Simulation summary

We ran GW (G0W0 from PBE) on rocksalt calcium monosulfide (+2.4% uniaxial strain along [001]) and found that its calculated bandgap energy is 4.1 eV. As measured, unstrained CaS (Fm-3m) has a band gap of 4.4 eV.

When antifluorite sodium monoxide is calculated with optB88-vdW, the calculated bandgap energy is 2.1 eV.

We ran DFT (PBE) on alpha-quartz SiO2 (P3121) (-1.2% biaxial strain in the (0001) plane) and found that its calculated bandgap energy is 6.2 eV. When unstrained SiO2 (α-quartz, P3121) is measured, the band gap is 8.9 eV.

When perovskite KMgF3 (Pm-3m) (at 6 GPa) is calculated with PBEsol+D3(BJ), the calculated bandgap energy is 7.8 eV.

When TaNbC2 (P4/mmm) (1 + 1 superlattice) is calculated with DFT (PBEsol), the calculated bandgap energy is 0.0 eV.

When NaAlSi (P4/nmm) (+2% biaxial strain in the (001) plane) is calculated with r2SCAN meta-GGA, the calculated bandgap energy is 0.0 eV. Measurements on unstrained NaAlSi (P4/nmm) find a band gap of 0 eV (a metal, no gap).

When BN (F-43m) (at 4 GPa) is calculated with GW (G0W0 from PBE), the calculated bandgap energy is 6.2 eV. When BN (zinc blende, F-43m) at ambient pressure is measured, the band gap is 6.2 eV (soft x-ray emission spectroscopy).

We ran HSE06@PBE on Na2HgO2 (I4/mmm) (at 2.5 GPa) and found that its calculated bandgap energy is 3.0 eV.